{"compound": "Ge2 Ni3 Pd1 Si2", "space_group": "No. 6", "method": "PET-OMat-S (machine-learned potential)", "arithmetic mean of the Voigt and Reuss shear moduli [GPa]": 52.90, "Young's modulus (Voigt–Reuss–Hill average) [GPa]": 141.2, "Poisson's ratio (Voigt–Reuss–Hill average)": 0.334, "isotropic aggregate VP [km/s]": 5.368, "polycrystalline shear wave velocity [km/s]": 2.679, "Debye temperature from elastic constants [K]": 374.6}
{"compound": "C4 V1 Zr3", "space_group": "No. 221", "method": "WC", "computed band-gap energy [eV]": 0.00}
{"compound": "diamond (carbon)", "method": "DFT (r2SCAN)", "volume per atom [Å³ per atom]": 5.7, "experiment": "volume = 5.67 Å³/atom (313 K, diffraction)"}
{"compound": "ordered PbS0.5Se0.5", "space_group": "No. 166", "system": "at 0.5 GPa", "method": "DFT-PBEsol", "frequency of the lowest Γ-point optical mode (negative values denote imaginary frequencies) [cm^-1]": 55.34}
{"compound": "Ge1 N4 O1 Se1 Si3", "space_group": "No. 1", "system": "+0.75% biaxial strain in the (100) plane", "method": "DFT (r2SCAN)", "remark": "doubtful", "harmonic average of the effective mass of holes over crystal directions [m0]": 3.468}
{"compound": "iron(III) sulfide", "space_group": "No. 167", "method": "DFT-PBE", "remark": "doubtful", "density of electronic states g(E) within roughly 0.2 eV on either side of the Fermi level [states/eV per atom]": 0.349}
{"compound": "Ba3Ti2SnO9", "space_group": "Cmmm", "system": "+3.38% shear strain between [010] and [100]", "method": "SevenNet-0 (machine-learned potential)", "E_strain [meV per atom]": 4.183, "σ_shear [GPa]": 2.910}
{"compound": "VW3MoC4N", "space_group": "Cm", "method": "DFT-PBEsol", "computed band-gap energy [eV]": 0.00}
{"compound": "WReS4", "system": "sheet, -2% uniaxial strain in its plane, at right angles to a shortest lattice vector", "method": "SevenNet-0 (machine-learned potential)", "E_strain [meV per atom]": 2.471, "uniaxial stress (tension positive) [N/m]": -1.387}
{"compound": "Co4 F3 Li3 O4", "space_group": "No. 139", "system": "+1% biaxial strain in the (001) plane", "method": "DFT-PBE", "density of electronic states g(E) within roughly 0.4 eV on either side of the Fermi level [states/eV per atom]": 0.690, "near-EF spin polarization [%]": -78.84, "highest spin magnetic moment among all atomic sites [μ_B]": 2.587, "E_strain [meV per atom]": 0.804, "average in-plane stress (σxx + σyy)/2 (tensile > 0) [GPa]": 1.783}
{"compound": "Ba3 O9 Ta1 Ti2", "space_group": "No. 123", "method": "DFT-PBE", "density of electronic states g(E) within roughly 0.4 eV on either side of the Fermi level [states/eV per atom]": 0.189, "highest spin magnetic moment among all atomic sites [μ_B]": 0.233}
{"compound": "Ag1 Ga1 H6 K2", "space_group": "No. 225", "system": "at 3 GPa", "method": "DFT-PBE", "density of electronic states g(E) within roughly 0.2 eV on either side of the Fermi level [states/eV per atom]": 0.098}
{"compound": "Ag1 Au7", "space_group": "No. 47", "system": "+1.5% uniaxial strain along [001]", "method": "PBE+D3(BJ)+SOC", "D(EF) [states/eV per atom]": 0.334}
{"compound": "ordered Hf0.75Zr0.25O2", "space_group": "No. 2", "method": "HSE06@PBE", "computed band-gap energy [eV]": 6.39}
{"compound": "Ag1 Cu7 O4", "space_group": "No. 10", "method": "DFT (r2SCAN)", "remark": "doubtful: it includes the strain energy of another functional's geometry", "E_form [eV atom⁻¹]": -0.47}
{"compound": "Hf1 Pt1 Se4", "space_group": "No. 10", "system": "+1.5% uniaxial strain along [001]", "method": "mBJ", "computed band-gap energy [eV]": 0.44}
{"compound": "Re1 Se3 Ta1 Te1", "space_group": "No. 156", "method": "r²SCAN+rVV10", "computed band-gap energy [eV]": 0.00}
{"compound": "S1 Se1 Sn1", "space_group": "No. 156", "method": "r²SCAN+D3(BJ)", "remark": "doubtful: it includes the strain energy of another functional's geometry", "E_form [eV atom⁻¹]": -0.51}
{"compound": "Cl1 N1 V1", "space_group": "No. 65", "system": "at 2 GPa", "method": "DFT-PBE", "lattice parameter along the a axis [Å]": 6.312, "lattice parameter b [Å]": 8.688, "cell parameter along the c axis [Å]": 2.979, "density [g/cm^3]": 4.082, "nearest-neighbor distance averaged over all atoms [Å]": 2.057, "shortest N nearest-neighbour distance [Å]": 1.875}
{"compound": "ZrTiSi4", "space_group": "F222", "system": "+2.4% biaxial strain in the (001) plane", "method": "DFT-PBE", "density of electronic states g(E) within roughly 0.2 eV on either side of the Fermi level [states/eV per atom]": 0.372, "average in-plane stress (σxx + σyy)/2 (tensile > 0) [GPa]": 6.079}
{"compound": "zinc-blende SiGe", "space_group": "F-43m", "system": "-2.25% biaxial strain in the (001) plane, other dimensions held", "method": "GFN1-xTB (tight binding)", "frequency of the lowest Γ-point optical mode (negative values denote imaginary frequencies) [cm^-1]": 360.2}
{"compound": "NaLaTi2O6", "space_group": "Amm2", "system": "-2.4% biaxial strain in the (010) plane", "method": "DFT-PBEsol", "remark": "doubtful", "CBM effective mass [m0]": 0.59}
{"compound": "Ca2SiCO6", "space_group": "R32", "system": "-1.2% biaxial strain in the (0001) plane", "method": "DFT-PBE", "volume per atom [Å³ per atom]": 13.4}
{"compound": "ordered In0.8Al0.2P", "space_group": "No. 160", "system": "-3% biaxial strain in the (0001) plane", "method": "PET-OMat-S (machine-learned potential)", "volume per atom [Å³ per atom]": 24.1}